## rhombohedral MgB₂ZrO₆ in R3̄
HSE06@PBE results
calculated energy gap: 6.4 eV

## monoclinic Ge₈SSe₇ in Pm, -2.4% uniaxial strain along [010]
rev-vdW-DF2 results
calculated energy gap: 0.7 eV

## orthorhombic Ta₂O₅ in Cmmm, started as Cmmm
PBEsol0 results
calculated energy gap: 4.3 eV
lab value: Ta2O5 (phase not stated): band gap 4.0 eV (approximate)

## NbMoTe4 in Cm
rVV10 results
calculated energy gap: 0.0 eV

## zinc-blende GaSb in F-43m
SCAN results
remark: doubtful: the gap is so narrow that the bands may be crossed or inverted
calculated energy gap: 0.1 eV
lab value: band gap 0.81 eV (zincblende, 4 K)

## hexagonal Ga₂SeS in P6₃mc, -0.5% biaxial strain in the (0001) plane
GW (G0W0 from PBE) results
calculated energy gap: 2.1 eV

## tetragonal WMoO₆ in P4/mmm
LAK results
calculated energy gap: 0.3 eV

## thortveitite-type Mg2As2O7 in C2/m, +1.6% uniaxial strain along [100]
PBEsol results
calculated energy gap: 3.2 eV

## rhombohedral PtCu₆ in R3̄m, at 5 GPa
WC results
calculated energy gap: 0.0 eV

## tetragonal KLi₂BN₂ in I4/mmm
HSE06@PBE results
calculated energy gap: 4.8 eV

## cubic BiSb in Fm3̄m
HSE03 results
calculated energy gap: 0.0 eV

## hexagonal CaI₂ in P6₃mc, on the lattice of CdI2
LDA results
calculated energy gap: 2.8 eV
lab value: unstrained CaI2 (P-3m1): band gap 6.0 eV

## tetragonal Sc₃In₂N₅ in I4/mmm, +1.5% biaxial strain in the (001) plane
PBE results
calculated energy gap: 0.4 eV

## trigonal In₃GaSe₃S in P3m1, -2% biaxial strain in the (0001) plane
HSE06 results
calculated energy gap: 1.6 eV

## hcp Ru in P6₃/mmc, at 10 GPa
PBE results
calculated energy gap: 0.0 eV
lab value: Ru (P63/mmc) at ambient pressure: band gap 0 eV (a metal, no gap)

## monoclinic HfSiC₂ in Pm
PBE results
calculated energy gap: 0.0 eV

## trigonal WMoS₄ in P3̄m1
LDA results
calculated energy gap: 0.7 eV
lab value: WMoS4 (alloy, P63/mmc): band gap 1.4 eV (photoluminescence at ambient conditions)

## monoclinic InSe in C2/m, +2.25% uniaxial strain along [010], other dimensions held
PBE0@PBE results
calculated energy gap: 1.7 eV
lab value: unstrained InSe (R3m): band gap 1.26 eV (300 K, Photoluminescence)

## monoclinic Ga₂AlAs₃ in Cc
HSE06@PBE results
calculated energy gap: 1.8 eV

## hexagonal perovskite NaBa₃Ru₂O₉
HSE06 results
remark: not the ground state
calculated energy gap: 0.0 eV

## monoclinic PtNi₃GeSi₃ in Pm, -1% uniaxial strain along [100]
r2SCAN results
calculated energy gap: 0.0 eV

## hexagonal GaP
GW (G0W0 from PBE) results
calculated energy gap: 1.9 eV
lab value: GaP (wurtzite, P63mc): band gap 2.13 eV (nanostructure, 4 K)

## tetragonal ZrNbN₂ in I4₁/amd
rSCAN results
calculated energy gap: 0.0 eV

## In3GaO6 in R3, +1.5% biaxial strain in the (0001) plane
HSE06@PBE results
calculated energy gap: 2.8 eV

## rhombohedral Sr₂CaGa₃Sn₃H₃ in R3, on the lattice of Sr2CaGa3Ge3H3
PBE results
calculated energy gap: 0.0 eV

## hexagonal MoWS₂Se₂ in P6̄m2
PBE results
calculated energy gap: 0.8 eV
lab value: MoWS2Se2 (alloy, P63/mmc): optical gap 1.74 eV (nanostructure, UV-Vis absorbance)

## TaTiGeSi3 in C2
PBE results
calculated energy gap: 0.0 eV

## monoclinic In₅GaP₂Sb₄ in Cm, +1% biaxial strain in the (001) plane
PBE results
calculated energy gap: 0.0 eV

## Al2Ga2P2AsSb in Cm
HSE06@PBE results
calculated energy gap: 1.2 eV

## orthorhombic NbTi₃C₄ in Pmmm, -1.2% biaxial strain in the (001) plane
LDA results
calculated energy gap: 0.0 eV

## LuRu3B2 in P6/mmm, -1.5% biaxial strain in the (0001) plane
r2SCAN results
calculated energy gap: 0.0 eV
lab value: unstrained LuRu3B2 (P6/mmm): band gap 0 eV (a metal, no gap)

## rhombohedral VMoC₂ in R3̄m, at 9 GPa
LDA results
calculated energy gap: 0.0 eV